Ag₂PtIr in P4/mmm
functional: RPBE
formation energy: 0.32 eV per atom

OsO2 in P42/mnm
functional: PBE
remark: doubtful: it includes the strain energy of another functional's geometry
formation energy: -0.93 eV per atom
measured: formation enthalpy = -70.4 kcal/mol, or -1.02 eV/atom (298 K)

TaTiCN in P4/mmm
functional: r2SCAN
formation energy: -1.22 eV per atom

Ti2HfCN2 in I4/mmm
functional: PET-OMAD-S (machine-learned potential)
formation energy: -1.60 eV per atom

LiAsCl₆ in R3̄
functional: PBEsol
formation energy: -0.79 eV per atom

Ti₃CN₂ in I4/mmm
functional: PET-OMat-S (machine-learned potential)
formation energy: -1.51 eV per atom

AlIn₂As₂Sb in I4̄m2
functional: PBEsol
formation energy: -0.19 eV per atom

sinoite (Si₂N₂O)
functional: PBE+D3
remark: doubtful: it includes the strain energy of another functional's geometry
formation energy: -1.67 eV per atom
measured: formation enthalpy = -925 kJ/mol (sinoite, 298.15 K)

MoSi₃C₄ in P3m1
functional: SCAN
remark: doubtful: it includes the strain energy of another functional's geometry
formation energy: -0.02 eV per atom

TiHfSiGe in Cmm2
functional: PBEsol
formation energy: -0.54 eV per atom

Zn₂MgSe₃ in I4̄m2
functional: PBEsol
formation energy: -0.84 eV per atom

ZrHf₂C₃ in P3̄m1
functional: PBE
formation energy: -0.98 eV per atom

NbTiCN in P4/mmm
functional: PBEsol
formation energy: -1.18 eV per atom

TaAlCN in P3m1
functional: r2SCAN
formation energy: -0.64 eV per atom

ScInN2 in P3m1
functional: PET-MAD-S 1.6 (machine-learned potential)
formation energy: -1.02 eV per atom

La₃Li in Pm3̄m
functional: PBE
formation energy: 0.14 eV per atom

CaGe₂ in P3̄m1
functional: PET-OMAD-S (machine-learned potential)
formation energy: -0.51 eV per atom

Ru₂TiLu in Fm3̄m
functional: PBEsol
formation energy: -0.49 eV per atom

C15 CaPd2 in Fd-3m
functional: revPBE
formation energy: -0.68 eV per atom

TiTaVC2 in R3m
functional: r2SCAN
formation energy: -0.73 eV per atom

SnLiP in P4/nmm
functional: PBEsol
formation energy: -0.09 eV per atom

Nb2TiC3 in P-3m1
functional: r2SCAN
formation energy: -0.83 eV per atom

MoHfN₂ in P6̄m2
functional: PBE
formation energy: -0.85 eV per atom

In₃NP₂ in P3m1
functional: PBEsol
formation energy: 0.01 eV per atom

InAg in P3m1
functional: PET-OMat-S (machine-learned potential)
formation energy: 0.03 eV per atom

B2 AlRh in Pm3̄m
functional: PBEsol
formation energy: -1.09 eV per atom
measured: formation enthalpy = -212.7 kJ/mol, or -1.102 eV/atom (powder, direct synthesis calorimetry)

Ba3SrN2Br2 in Pm
functional: PET-OMAD-S (machine-learned potential)
formation energy: -1.33 eV per atom

Ru₃Ta₂Ti in P4/mmm
functional: r2SCAN+rVV10
remark: doubtful: it includes the strain energy of another functional's geometry
formation energy: -0.51 eV per atom

MgGeN2 in R-3m
functional: PET-OMAD-S (machine-learned potential)
formation energy: -0.52 eV per atom

CSi5 in I-4m2
functional: PET-OMAD-S (machine-learned potential)
formation energy: 0.19 eV per atom

YSc3Ni4Bi4 in P-43m
functional: PBEsol
formation energy: -0.69 eV per atom

Al2PN in R3m
functional: LDA
formation energy: -0.83 eV per atom